| crystal | symmetry | case | theory | remark | highest Γ-point phonon frequency [cm^-1] | measured |
|---|---|---|---|---|---|---|
| AgGaSe2 | R-3m | on the lattice of AgInSe2 | HSE | without LO-TO splitting | 192 | unstrained AgGaSe2 (I-42d): highest zone-centre phonon = 254.8 cm⁻¹ (Raman scattering) |
| rhombohedral Ta₂Co₃Cu intermetallic | R-3m | +2.25% shear strain between [0001] and [1-100] | GGA-PBEsol | without LO-TO splitting | 399 | - |
| TaVAl2 | P4/mmm | - | GGA-PBEsol | without LO-TO splitting | 325 | - |
| rutile HfO2 | P42/mnm | +1% biaxial strain in the (001) plane | r²SCAN | without LO-TO splitting | 795 | unstrained HfO2 (P21/c): highest zone-centre phonon = 773 cm⁻¹ (Raman scattering) |
| L12 Pt₃Al | - | +1.6% biaxial strain in the (110) plane | optB86b-vdW | without LO-TO splitting | 211 | - |
| Ga2Al5As2Sb5 | R3m | +2.4% uniaxial strain along [0001] | GGA-PBEsol | without LO-TO splitting | 345 | - |
| tetragonal iron disilicide | P4/mmm | -1% uniaxial strain along [001] | HSEsol | without LO-TO splitting | 609 | - |
| tetragonal HgZn₄Te₅ (mercury zinc telluride) | I-4m2 | - | PET-OMat-S (machine-learned potential) | without LO-TO splitting | 185 | - |
| rhombohedral cadmium cyanamide | R-3m | +3% shear strain between [0001] and [11-20] | GGA-PBEsol | without LO-TO splitting | 2051 | - |
| monoclinic Ba₂SrCaO₄ (barium strontium calcium oxide) | P2/m | +1.8% shear strain between [100] and [010] | r²SCAN | without LO-TO splitting | 438 | - |
| Hf2MnN | Cmcm | - | GGA-PBEsol | without LO-TO splitting | 535 | - |
| Ca2MgSnN | P4/mmm | - | MACE-MPA-0 (machine-learned potential) | without LO-TO splitting | 545 | - |